Simulation summary

With LDA, we obtain for Ta₃CN₂ (space group Ima2, no. 46) (remark: doubtful: it includes the strain energy of another functional's geometry) a formation energy per atom of -1.32 eV/atom. With PET-MAD-S 1.6+D3(BJ) (machine-learned potential), we obtain for AlInSi₂S₆ (space group Cm, no. 8) a formation energy per atom of -0.84 eV/atom. Calculations on Co8AgPd (space group C2/m) with HSE06 (remark: doubtful: the cell isn't fully relaxed) yield a formation energy per atom of -0.12 eV/atom. With PBEsol, we obtain for Ba₃TiS₄O (space group R3m, no. 160) a formation energy per atom of -2.07 eV/atom. With PBEsol, we obtain for In₂S₂Se (space group Imm2, no. 44) a formation energy per atom of -0.52 eV/atom. With r2SCAN+D3(BJ)-ATM, we obtain for TiReS2Te2 (space group P3m1) a formation energy per atom of -0.59 eV/atom. Calculations on Hf₃Cu₂Ag (space group Cmm2, no. 35) with LDA (remark: doubtful: it includes the strain energy of another functional's geometry) yield a formation energy per atom of -0.11 eV/atom. Calculations on LaRhGa (space group Amm2, no. 38) with r2SCAN yield a formation energy per atom of -0.82 eV/atom. Calculations on HfCu₂ (space group P6/mmm, no. 191) with PBEsol yield a formation energy per atom of -0.16 eV/atom. Calculations on Cd₂HgZnS₄ (space group Pmm2, no. 25) with optB88-vdW (remark: doubtful: it includes the strain energy of another functional's geometry) yield a formation energy per atom of -0.64 eV/atom. Calculations on Ta₁₀NiIr (space group P1̄, no. 2) with HSE06 yield a formation energy per atom of -0.20 eV/atom. With SevenNet-0 (machine-learned potential), we obtain for RuPd₅ (space group P6̄2m, no. 189) a formation energy per atom of 0.15 eV/atom. Calculations on Ga₃BAs₄ (space group R3m, no. 160) with r2SCAN yield a formation energy per atom of -0.22 eV/atom. Calculations on ScInZn₂Rh₂O₈ (space group C2/m, no. 12) with AM05 yield a formation energy per atom of -1.58 eV/atom. With r2SCAN, we obtain for Li3VO4 (space group C2/m) a formation energy per atom of -2.39 eV/atom. Calculations on In₃PAsSb (space group P3m1, no. 156) with LDA yield a formation energy per atom of -0.14 eV/atom. Calculations on famatinite Cu₃SbS₄ (space group I4̄2m, no. 121) with HSE06 (remark: doubtful: it includes the strain energy of another functional's geometry) yield a formation energy per atom of -0.32 eV/atom. In experiments on Cu3SbS4 (I-42m), the formation enthalpy is -248 kJ/mol, or -0.321 eV/atom (powder, 298 K, EMF). Calculations on Ga₃AlN₃As (space group Pm, no. 6) with SOGGA11 yield a formation energy per atom of -0.27 eV/atom. Calculations on MnPt₈ (space group I4/mmm, no. 139) with HSE06 (remark: doubtful) yield a formation energy per atom of -0.30 eV/atom. Calculations on LiYNiSi (space group F-43m) with PBEsol yield a formation energy per atom of -0.58 eV/atom. With r2SCAN, we obtain for ThSF₂ (space group Pmmn, no. 59) a formation energy per atom of -3.68 eV/atom. With r2SCAN, we obtain for La2Ag4Zn3In (space group Amm2) a formation energy per atom of -0.28 eV/atom. With revTPSS, we obtain for Mg2Zn2S3Se (space group Cmm2) (remark: doubtful: it includes the strain energy of another functional's geometry) a formation energy per atom of -1.05 eV/atom. With LDA, we obtain for In₂PBi (space group P3m1, no. 156) (remark: doubtful: it includes the strain energy of another functional's geometry) a formation energy per atom of -0.01 eV/atom. Calculations on SnSiS₂Te₂ (space group P2₁, no. 4) with r2SCAN+D3(BJ) yield a formation energy per atom of -0.36 eV/atom. Calculations on As₂Se₃ (space group P3̄m1, no. 164) with r2SCAN+rVV10 yield a formation energy per atom of -0.10 eV/atom. When As2Se3 (phase not stated) is measured, the formation enthalpy is -102.51 kJ/mol (single crystal, 298.15 K). Calculations on BaMgSe₂ (space group Cmcm, no. 63) with PBEsol yield a formation energy per atom of -1.63 eV/atom. Calculations on Rb₂HfF₄Cl₂ (space group C2/m, no. 12) with r2SCAN yield a formation energy per atom of -3.22 eV/atom. Calculations on InHgBi₂P₂ (space group Pm, no. 6) with LDA yield a formation energy per atom of 0.10 eV/atom. Calculations on LaInGa (space group P3m1, no. 156) with AM05 yield a formation energy per atom of -0.59 eV/atom. With BLYP, we obtain for MnZrO₃ (space group R3̄, no. 148) (remark: doubtful: it includes the strain energy of another functional's geometry) a formation energy per atom of -2.76 eV/atom. Calculations on HfNbAg (space group P4/nmm, no. 129) with PBEsol yield a formation energy per atom of -0.10 eV/atom.